HSE06 predicts that trigonal Pb₃Se₂Te (P31m, trigonal) has a calculated bandgap of 1.6 eV.

TM predicts that hexagonal CoNi₅ (P6̄2m, hexagonal) (-2% biaxial strain parallel to (0001)) has a calculated bandgap of 0.0 eV.

r2SCAN predicts that cubic V₆CrGe (Pm3̄, cubic) (at 9 gigapascals) has a calculated bandgap of 0.0 eV.

HSE06 predicts that KGaSe2 (I-42d) has a calculated bandgap of 2.8 eV.

HSE06+D3(BJ) predicts that trigonal InSb₄Te₇ (P3̄m1, trigonal) has a calculated bandgap of 0.0 eV.

HSE06 gives monoclinic ordered PtTe₀.₇₅Se₁.₂₅ (Pm, monoclinic) a calculated bandgap of 0.0 eV.

r²SCAN+rVV10 predicts that orthorhombic Ba₄BiI₅ (Immm, orthorhombic) (shear strain of +3.38% between the [010] and [001] directions) has a calculated bandgap of 1.5 eV.

HSE06+D3 predicts that orthorhombic PbH₃Br (Cmc2₁, orthorhombic) (at 7.5 gigapascals) has a calculated bandgap of 3.7 eV.

SCAN0 predicts that monoclinic Na₂CN₂ (C2/m, monoclinic) (+2% biaxial strain parallel to (001)) has a calculated bandgap of 5.2 eV.

r2SCAN predicts that tetragonal Pb₂SnO₄ (I4/mmm, tetragonal) (lattice fixed to that of Ba₂SnO₄) has a calculated bandgap of 2.5 eV.

HSE06 gives orthorhombic ZrRuSi (Pnma, orthorhombic) (+2.4% [001] uniaxial strain, lateral dimensions fixed) a calculated bandgap of 0.0 eV. In the lab, unstrained ZrRuSi (Fe2P type, P-62m) shows a band gap of 0 eV (a metal, no gap).

vdW-DF-cx predicts that CdSiP₂ chalcopyrite (-2.4% [110] uniaxial strain, lateral dimensions fixed) has a calculated bandgap of 1.3 eV. Measurements on unstrained CdSiP2 (chalcopyrite, I-42d) find a band gap of 2.21 eV.

HSEsol predicts that laitakarite (Bi₄Se₃) (R3̄m, rhombohedral) (-2.4% strain applied along the [0001] axis) has a calculated bandgap of 0.0 eV.

mBJ gives tetragonal KAlSiO₄ (I4̄, tetragonal) a calculated bandgap of 7.9 eV.

HSE06+D3 gives trigonal InSiTe₃ (P3̄1m, trigonal) (-0.5% biaxial strain parallel to (0001)) a calculated bandgap of 1.0 eV.

r2SCAN gives orthorhombic ordered Hf₁.₅Zr₀.₅As₂O (Amm2, orthorhombic) a calculated bandgap of 0.0 eV.

r2SCAN gives monoclinic ordered Mo₀.₅W₀.₅Pt₂Si₃ (Pm, monoclinic) a calculated bandgap of 0.0 eV.

HSEsol gives tetragonal Pd₄NiAuIn₆ (I4/mmm, tetragonal) a calculated bandgap of 0.0 eV.

HSE06 predicts that monoclinic In₆N₂P₃Sb (Pm, monoclinic) (+1% biaxial strain parallel to (010)) has a calculated bandgap of 0.0 eV.

MN12-L gives Hf2SSe3 (Pm) a calculated bandgap of 1.0 eV. When Hf2SSe3 (alloy, P-3m1) is measured, the band gap is 1.35 eV (300 K, optical absorption edge).

HSE06 predicts that tetragonal VHg₅Ag₂ (I4/mmm, tetragonal) has a calculated bandgap of 0.0 eV.

HSE06 gives tetragonal PbZnS₂ (I4̄2d, tetragonal) a calculated bandgap of 2.0 eV.

BEEF-vdW predicts that Cu3Ni2AgIn2 (R3m) has a calculated bandgap of 0.0 eV.

r²SCAN+SOC gives tetragonal ScTa₂Ga₄ (I4/mmm, tetragonal) a calculated bandgap of 0.0 eV.